First-principles data

CsCl-type cobalt monosilicide, biaxial ε_∥ = -3%, (001) plane
functional: r2SCAN
net spin moment: 0.34 μB/atom

strontium superoxide (C2/c), strained +2.4% in shear between [100] and [010]
functional: PBEsol
DOS near E_F (about ±0.2 eV): 1.056 states/eV per atom
energy relative to the unstrained structure: 0.392 meV/atom
shearing stress: 0.457 GPa

Co₂PdFe₄ (I4mm), (110)-plane biaxial strain: +1.6%, cell clamped out of plane
functional: HSE06
DOS near E_F (about ±0.2 eV): 0.300 states/eV per atom
DOS spin polarization near E_F: -30.12 %
maximum atom-resolved spin moment: 3.378 Bohr magnetons

ZnIn₂SnSb₄ (Fmm2)
functional: r2SCAN
E_onset (α = 10 μm⁻¹): 1.315 eV
spectral reflectance at 589 nm: 40.19 %
real part of the complex refractive index at 589 nm: 3.724
589 nm extinction coefficient: 1.609
real part of the complex refractive index at 193 nm: 0.764
193 nm extinction coefficient: 2.125

Co3Pt2Cu (C2/m), -2.25% biaxial strain in the (001) plane
functional: r2SCAN
cell volume per atom: 12.4 Å^3/atom

Sr₂RuAlO₆ (Fm3̄m), (001)-plane biaxial strain: +2%, cell clamped out of plane
functional: PBEsol+DMFT
remark: not the ground state
largest long-lived d-shell local moment in the paramagnetic state: 2.321 Bohr magnetons
instantaneous d-shell moment (maximum over sites): 2.643 Bohr magnetons

zinc blende SnGe
functional: AM05
cell volume per atom: 28.9 Å^3/atom

Co5Ni4 (I4/mmm), +0.75% shear strain between [001] and [110]
functional: BEEF-vdW
net spin moment: 1.17 μB/atom

chalcopyrite CuBSe₂, biaxial ε_∥ = -1.5%, (001) plane
functional: SOGGA11
optical transition energy (median): 4.376 eV
energy relative to the unstrained structure: 3.159 meV/atom
avg. in-plane stress (+ = tension): -1.933 GPa

Cu₂AsCl (P3m1), external pressure of 1.5 GPa
functional: PBEsol+D3(BJ)
theoretical band-gap energy: 0.00 eV

C₄N₅Te₃ (P1̄)
functional: r2SCAN+D3(BJ)-ATM+SOC
DOS near E_F (about ±0.4 eV): 0.191 states/eV per atom

Sn2NbTe4 (C2/m)
functional: PBEsol
DOS near E_F (about ±0.2 eV): 0.530 states/eV per atom

W2AuSe4 (Fd-3m)
functional: PBEsol
lowest optical-branch frequency at the BZ center (negative for an imaginary mode): -196.9 cm^-1

Y₄Li₄Se₃STe₄ (Pm)
functional: PET-MAD-S 1.6 (machine-learned potential)
E_form: -1.73 eV/atom

C₄₈H₂₆N₂₀ (P1̄)
functional: rVV10
maximum first-shell bond length around nitrogen: 1.388 Å

Si (Ia-3)
functional: Tersoff (force field)
cell volume per atom: 18.3 Å^3/atom
experimental value: volume 18.26 Å³/atom (diffraction)

TiCoNiCu (Pmmm)
functional: PBEsol
cell volume per atom: 11.4 Å^3/atom

In₇GaP₂As₆ (Pmm2)
functional: r2SCAN
E_form: -0.38 eV/atom

IrRh₂Co₂Ni₃ (Fmmm)
functional: SOGGA
theoretical band-gap energy: 0.00 eV

Fe₁₀AlGa₅ (Immm)
functional: WC
remark: doubtful: it includes the strain energy of another functional's geometry
E_form: -0.13 eV/atom

CoRhCl6 (R-3), at 6 GPa
functional: HSE06
theoretical band-gap energy: 0.00 eV

CoNiAl₆ (R3m)
functional: EAM (force field)
arithmetic mean of the Voigt and Reuss shear moduli: 29.92 GPa
Young's modulus (Voigt–Reuss–Hill average): 78.51 GPa
elastic stiffness coefficient c11: 142.9 GPa
elastic stiffness coefficient c12: 66.73 GPa
elastic stiffness coefficient c13: 49.36 GPa
elastic stiffness coefficient c33: 67.89 GPa

FeMnSe₃ (Cmc2₁)
functional: MS-B86bl
net spin moment: 0.52 μB/atom

NbSnS₃Se (P3m1)
functional: rVV10
bulk modulus K: 41 GPa